Cd5PbS3Se3 in P3m1 by PBEsol → computed min. direct gap 0.899 eV
C11H7N in P21, at 6 GPa by TASK → computed min. direct gap 2.843 eV
InIrF6 in R-3 by HSE06 → computed min. direct gap 3.631 eV
InSbSe2 in R3m by HSE06 → computed min. direct gap 0.527 eV, directional harmonic mean hole mass ⟨1/mh*⟩⁻¹ 0.177 m_0
C4H8N10O8 in P-1 by rVV10 → computed min. direct gap 2.565 eV
Ag2ZnSiS4 in Pc, at 3 GPa by HLE17 → computed min. direct gap 3.113 eV [observed: Ag2ZnSiS4 (Pc) at ambient pressure: optical gap 3.28 eV]
Bi2Al2Te3S3 in Pm by rVV10 → computed min. direct gap 0.606 eV
Mg3Zn3S4Se2 in P3m1, ε_[1-100] = -2%, uniaxial by HSE06 → computed min. direct gap 2.997 eV, directional harmonic mean hole mass ⟨1/mh*⟩⁻¹ 0.493 m_0, strain-induced change in total energy 1.958 meV per atom, applied uniaxial stress (σ > 0 for tension) -1.345 GPa
CTe2 in P42/mnm by LDA → computed min. direct gap 1.700 eV
CaNiF6 in R-3, +1.2% biaxial strain in the (11-20) plane by HSE06 → computed min. direct gap 4.381 eV, median photon energy hν for optical transitions 6.971 eV, strain-induced change in total energy 0.144 meV per atom, direction-averaged in-plane stress σip (positive for tension) 0.697 GPa
Cd3ZnSe4 in R3m by HSE06 → computed min. direct gap 1.552 eV, directional harmonic mean hole mass ⟨1/mh*⟩⁻¹ 0.284 m_0, Hill-averaged shear modulus GH 18.33 GPa, Young's modulus (Voigt–Reuss–Hill average) 49.24 GPa, c11 79.83 GPa, c12 38.75 GPa
HfZrSTeSe2 in Pm, -0.75% biaxial strain in the (100) plane by r²SCAN+D3(BJ) (remark: doubtful: the gap is so narrow that the bands may be crossed or inverted) → computed min. direct gap 0.305 eV
γ-indium monoselenide in R3m by HSE06+D3(BJ) → computed min. direct gap 1.161 eV [observed: smallest direct gap 1.35 eV (rhombohedral)]
C5H10F6N2O4Se2 in P21/c, fixed C5H10F6N2O4S2 cell by HSE06+D3(BJ) → computed min. direct gap 5.579 eV
AlH3 in R-3c by GW (G0W0@PBEsol) → computed min. direct gap 4.617 eV [observed: optical gap 3.72 eV (powder, UV-vis diffuse reflectance absorption edge)]
CoCl3 (cobalt(III) chloride) in P-31m by MS2 → computed min. direct gap 2.284 eV
CsBrF2 in R-3m by HSE06 → computed min. direct gap 4.858 eV
Pb2CdBeSe4 in P3m1 by HSE06 → computed min. direct gap 1.558 eV, directional harmonic mean hole mass ⟨1/mh*⟩⁻¹ 0.762 m_0
Ba2TlSbO6 in Fm-3m, -1.5% biaxial strain in the (001) plane by HSE06 → computed min. direct gap 1.290 eV, strain-induced change in total energy 5.738 meV per atom, direction-averaged in-plane stress σip (positive for tension) -4.052 GPa
yttrium orthoaluminate perovskite, under biaxial strain of +3% in the (100) plane, other dimensions fixed by PBEsol → computed min. direct gap 5.431 eV
RbAlS2 in Immm by r²SCAN0 → computed min. direct gap 5.032 eV, median photon energy hν for optical transitions 9.258 eV
Sn3MgO4 in Amm2 by DD-r²SCANH → computed min. direct gap 3.416 eV
2H-ScCuO2 in P63/mmc by HSE06 → computed min. direct gap 3.764 eV [observed: ScCuO2 (3-layer polytype, R-3m): optical gap 3.88 eV (powder, UV-vis absorption spectra)]
C10H6O6 in C2/c, P = 0.5 GPa by HSE06+D3(BJ) → computed min. direct gap 3.236 eV
Rb2SrCdP2 in P-4m2 by r2SCAN → computed min. direct gap 1.179 eV
K2Ga2As3 in P21/c, ε_[100] = +1.5%, uniaxial by GAM → computed min. direct gap 1.129 eV
AlB4N3P2 in R3m by GFN1-xTB (tight binding) (remark: doubtful: the gap is so narrow that the bands may be crossed or inverted) → computed min. direct gap 0.126 eV
SrTi3O7 in P21/m by HSE06 → computed min. direct gap 4.361 eV
Rb2PbF2I4 in I4/mmm, fixed Cs2PbF2I4 cell by r²SCANh → computed min. direct gap 1.260 eV
Na2LiAg3C6 in R32 by DSH → computed min. direct gap 4.880 eV, median photon energy hν for optical transitions 8.570 eV
Ca3PSb in Pmmn by DD-r²SCANH → computed min. direct gap 1.498 eV, median photon energy hν for optical transitions 4.068 eV
alpha-nitrogen in Pa-3 by HSE06+D3 (remark: doubtful: the pseudopotential, basis or grid may have caused an error) → computed min. direct gap 9.608 eV, directional harmonic mean hole mass ⟨1/mh*⟩⁻¹ 9.106 m_0 [observed: N2 (Pa-3): optical gap 8.5 eV (film, 6 K, VUV absorption)]